CsU2O6 (space group Imma) by r²SCAN+U -> volume per atom 19.6 Å3/atom [experiment: CsU2O6 (R-3): volume 18.29 Å³/atom (diffraction)]
LVOP (space group P1) by r²SCAN+U+rVV10 (remark: the magnetic order is undecided) -> total magnetic moment per atom 0.00 μ_B/atom
K2CrO3 (space group Cmcm) by r²SCAN+U -> density ρ 2.75 g/cm^3
CdCr2Te4 (space group Fd-3m) by r²SCANh -> volume per atom 28.4 Å3/atom
Eu2NiWO6 (space group I4/m) by r²SCAN -> volume per atom 12.1 Å3/atom
ZnBe2MoN4 (space group Pc) by DD-r²SCANH with spin-orbit coupling -> calculated Eg 3.40 eV
CoCrBr4 (space group P2_12_12) by r²SCAN+U+rVV10 -> E_f -0.77 eV per atom
LiFe2O2(PO4) (space group C222) by r²SCAN+U -> E_f -2.10 eV per atom
ordered Hg0.5Cd0.5Te (space group Pmc2_1) by r²SCAN+rVV10 -> rigidity modulus 13 GPa, Young's modulus 35 GPa
CsMnFeN2 (space group Cmme) by r²SCAN -> E_f -0.32 eV per atom
MgMnGe (space group P-62m) by r²SCAN -> density ρ 4.87 g/cm^3, decomposition energy (negative if stable) 64 meV per atom, E_coh per atom 3.18 eV per atom, density of states at the Fermi level 0.41 per eV per atom
Cs2PdF4 (space group C2/m) by r²SCAN+rVV10 -> density ρ 4.87 g/cm^3, decomposition energy (negative if stable) 2 meV per atom, E_coh per atom 3.77 eV per atom
Mn4WN5 (space group I-4) by a learned potential, on a structure that the potential relaxed and DFT didn't -> MLIP-relaxed volume (no DFT relaxation) 12.78 Å3/atom, ΔEf with both energy and relaxation from an ML potential instead of DFT -0.338 eV per atom, ML-potential decomposition energy (negative if stable, structure relaxed by the potential and not by DFT) 78 meV per atom
Ba4Mg3(CO3)6(C2O4) (space group P-1) by PBE0 -> volume per atom 12.6 Å3/atom
Y4Rh7Ge6 (space group C2/m) by r²SCAN -> volume per atom 17.8 Å3/atom
W2InC (space group P6_3/mmc) by r²SCAN -> E_f 0.31 eV per atom
KNa2LiBe2F8 (space group P-3m1) by QSGW with the vertex -> quasiparticle band gap from QSGW including vertex corrections 14.20 eV, smallest direct gap in vertex-corrected quasiparticle self-consistent GW 14.21 eV
PdGeF6 (space group R-3) by GGA-PBE -> volume per atom 13.7 Å3/atom
KLiBeF4 (space group P6_3) by r²SCAN+rVV10 -> density ρ 2.37 g/cm^3, decomposition energy (negative if stable) 4 meV per atom, E_coh per atom 4.78 eV per atom
Mo2GaC MAX phase by r²SCAN -> density ρ 8.56 g/cm^3, decomposition energy (negative if stable) 43 meV per atom, density of states at the Fermi level 0.54 per eV per atom [experiment: density 8.79 g/cm³ (theoretical density from lattice parameters)]
sodium manganate(VII) (space group I4_1/a) by r²SCAN -> calculated Eg 1.74 eV
RbCd4Tl (space group Cmcm) by r²SCAN -> volume per atom 29.6 Å3/atom
Ti2ZnIn (space group Fm-3m) by r²SCAN (remark: the magnetic order is undecided) -> maximum local moment m_max 0.40 μB, saturation magnetization 0.16 T, spin polarization ratio at the Fermi energy (absolute value) 53 %, ferromagnetic stabilization energy relative to the lowest competing magnetic order 4 meV per magnetic atom
HgAu2Se2 (space group C2/c) by r²SCAN+rVV10 (remark: the crystal is unstable) -> −ΔE_rxn for O2 uptake 2.51 eV per molecule
ZnPdF6 (space group R-3), compare: mixture by GGA-PBEsol -> GGA-PBEsol atomic volume 12.25 Å3/atom, formation energy calculated with the PBEsol functional -1.677 eV per atom [experiment: volume 12.10 Å³/atom (diffraction)]
GdPt2Ga2 (space group P4/nmm) by r²SCAN -> total magnetic moment per atom 0.00 μ_B/atom
Y2Ir5B4 (space group P4/mmm) by r²SCAN -> density ρ 12.80 g/cm^3, decomposition energy (negative if stable) 276 meV per atom, E_coh per atom 6.79 eV per atom, density of states at the Fermi level 0.40 per eV per atom
LaInF6 (space group C2) by r²SCAN -> volume per atom 12.9 Å3/atom
BiPtSe (space group R3m) by r²SCAN+D4 -> calculated Eg 0.00 eV [experiment: BiPtSe (pyrite type): band gap 0 eV (a metal, no gap)]
LiTaMoO6 (space group P-421m) by r²SCAN -> E_f -2.57 eV per atom
Rb2CuCrCl6 (space group Fm-3m) by r²SCAN+U -> calculated minimum direct band gap 1.14 eV
KSc(CO3)2 (space group R-3) by r²SCAN -> density ρ 2.65 g/cm^3, decomposition energy (negative if stable) -117 meV per atom, E_coh per atom 5.98 eV per atom